crystal, space group, system, theory, remark, result, expt.
hexagonal TiAuAl(10-13) slab, P63/mmc, -, r²SCAN+rVV10, -, specific surface energy 1.81 J m⁻², -
LiLaBi2, P4/nmm, -, r²SCANh, -, magnetic moment 0.00 μB/atom, -
BiCuTe2, Pnma, -, r²SCAN, -, shear modulus μ 18 GPa; elastic modulus 46 GPa, -
Mn3In2Cl8, R-3m, -, r²SCAN+U+rVV10, -, magnetic moment 0.00 μB/atom, -
orthorhombic BaLaCuTe3(0 1 1) slab, Cmcm, -, r²SCAN+rVV10, -, specific surface energy 0.50 J m⁻², -
orthorhombic MgPtIn(1 0 2) slab, Pnma, -, r²SCAN+rVV10, perhaps lowered by a distortion, specific surface energy 1.14 J m⁻², -
L-SbOF, -, -, r²SCAN+rVV10, -, hole polaron level above the VBM 1.28 eV; self-trapping energy for holes 0.21 eV, -
tetragonal KPrMo2O8, I-4, -, r²SCAN, -, ρ 4.75 g/cm^3; energy relative to competing phases -32 meV atom⁻¹, -
orthorhombic Y2NiInGe5, Amm2, -, r²SCAN, -, bulk modulus B_0 84 GPa, -
La18Mn8SiSb36, C2, -, r²SCAN, -, shear modulus μ 31 GPa; elastic modulus 79 GPa, -
monoclinic In2GeSe4, C2/m, Ir_Ge, a hydrogen-like model (on r²SCAN+rVV10's band mass), a hydrogen-like estimate, depth of the defect donor level from the conduction band edge (HSE06 hybrid functional) 0.00 eV; deepest defect transition level measured from the nearer of the VBM and CBM (HSE06) 0.00 eV, -
orthorhombic CoC2N4H2, Pnnm, -, r²SCAN+rVV10, -, heat of formation 0.03 eV per atom, -
La2N, R-3m, no spin, r²SCAN, -, heat of formation -0.99 eV per atom, -
monoclinic Cu2SiS3, Cc, Ga_Si, "r²SCAN, against HSE06's band edges", -, E_A − E_V 0.15 eV; ionisation energy of the defect's deepest level with respect to the closer band edge 0.15 eV, -
orthorhombic TiPdCu2, Pmmn, -, r²SCAN+rVV10, -, cell volume per atom 13.2 Å^3/atom, -
orthorhombic MgHg2S3(0 1 0) slab, Imm2, -, "HSE06, as a correction to r²SCAN+rVV10", -, "ionisation energy calculated with HSE06 6.70 eV; EA (HSE06, most stable surface) 5.16 eV", -
cubic Ti6ZnGa, Pm-3, -, r²SCAN, -, ρ 5.47 g/cm^3; energy relative to competing phases 6 meV atom⁻¹; cohesive energy per atom 4.29 eV per atom; electronic density of states at the Fermi level N(E_F) 0.51 per eV per atom, -
cubic W7Mo, Im-3m, dilute Sn dopant, r²SCAN, -, Sn solution enthalpy 1.55 eV; tin solution energy E_sol at saturation 1.55 eV; misfit volume of Sn 3.5 Å³, -
tetragonal Zr2PdSb3, P-4m2, -, r²SCAN, -, heat of formation -0.67 eV per atom, -
orthorhombic SrSnO3(0 1 0) slab, Pnma, -, band alignment in G0W0 (on r²SCAN's bands), from the mean of two faces 1.8 eV apart; about 1.9 eV more on a face of like energy, G0W0 ionization potential 6.69 eV; depth of the G0W0 conduction band minimum below the vacuum level at the most stable surface 2.49 eV, "SrSnO3 (Pnma): ionisation energy = 7.923 eV (film, 11 nm, in situ UPS)"
trirutile Li2TiF6, -, -, r²SCAN+rVV10, -, shear modulus μ 33 GPa; elastic modulus 85 GPa, -
hexagonal Ti2Co12P7, P-6, -, r²SCAN, -, magnetic moment 0.35 μB/atom, -
tetragonal MgZn4O5, I-4m2, -, r²SCAN+rVV10, -, theoretical electronic band gap 1.52 eV, "Mg0.2Zn0.8O (wurtzite, P63mc): band gap = 3.58 eV (film, 300 K, UV-Vis transmittance and reflectance)"
cubic Y3GaC, Pm-3m, -, r²SCAN, -, heat of formation -0.60 eV per atom, -
cubic Zr3NbO(1 1 1) slab, Pm-3m, -, r²SCAN, -, specific surface energy 1.94 J m⁻², -
hexagonal ScCrC2, P63/mmc, -, r²SCAN, -, elongation of the crystal's equilibrium form 1.19; equilibrium morphology flatness 1; percentage area of the main crystallographic form in the equilibrium habit 40 %; area-averaged γ of the equilibrium crystal shape (ECS) 2.073 J m⁻²; ΔE_f (5 nm particle) -0.216 eV per atom; sphericity (Wulff construction) 0.95, -
Rh4Ge3Sb, Pm, -, r²SCAN, -, heat of formation -0.55 eV per atom, -
CaScBi, P4/nmm, -, r²SCAN+rVV10, -, heat of formation -0.80 eV per atom, -
MnFe5Al4, Pmmm, -, r²SCAN, -, maximum on-site magnetic moment 3.49 μ_B; saturation magnetisation μ_0M_s 0.00 T; magnitude of the spin polarisation P at the Fermi energy 0.00 %, -
tetragonal Sm2Ru3Ge5, P4/mnc, -, r²SCAN, 4f moments left out, magnetic moment 0.00 μB/atom, -
Zr6Nb6C11, C2/m, -, r²SCAN, -, heat of formation -0.85 eV per atom, -
La2BiTe, R-3m, -, r²SCAN+rVV10, -, ρ 7.27 g/cm^3; energy relative to competing phases -1 meV atom⁻¹; cohesive energy per atom 4.97 eV per atom; electronic density of states at the Fermi level N(E_F) 0.46 per eV per atom, -